Computed values

With r2SCAN, we obtain for Ca2ZrTe4 in Cmmm a D_calc of 4.64 g/cm^3, a formation energy ΔEcp relative to the most competing phases of 46 meV per atom and a cohesive energy (E_coh) of 4.22 eV atom⁻¹. Calculations on MgPtAl in Fddd (no spin) with PBE yield an enthalpy of formation of -0.7 eV atom⁻¹. With HSE06, we obtain for Mg4S3Br2 in P-3m1 a theoretical E_gap of 4.3 eV. In the lab, Sb (amorphous, IV explosive) shows a formation enthalpy of 2.54 kcal/mol (298 K). With r2SCAN+rVV10, we obtain for Sb in P63mc an enthalpy of formation of 0.0 eV atom⁻¹. In the lab, InBr (Cmcm) shows a formation enthalpy of -175.3 kJ/mol (298.15 K). Calculations on InBr in Cmcm with r2SCAN+U yield an enthalpy of formation of -0.8 eV atom⁻¹. With r2SCAN, we obtain for ZrCo4Al8 in I4/mmm an enthalpy of formation of -0.5 eV atom⁻¹. Calculations on SO2Cl2 in Fdd2 with r2SCAN+D4 yield a D_calc of 2.10 g/cm^3 and a formation energy ΔEcp relative to the most competing phases of -83 meV per atom. As measured, SrZrO3 (Pnma) has a volume of 13.79 Å³/atom (diffraction). With PBE, we obtain for orthorhombic perovskite SrZrO3 in Pnma a cell volume per atom of 14 Å3/atom. With PBE, we obtain for La3Ga4Cl in I4/mcm an enthalpy of formation of -1.0 eV atom⁻¹. Calculations on CuClF in P2_1 with r2SCAN yield an enthalpy of formation of -1.2 eV atom⁻¹. Calculations on CsSrRu4As4 in P4/mmm with PBEsol yield an enthalpy of formation of -0.5 eV atom⁻¹. Calculations on Li3B2Cl9 in P2_1 with r2SCAN yield a cell volume per atom of 23 Å3/atom.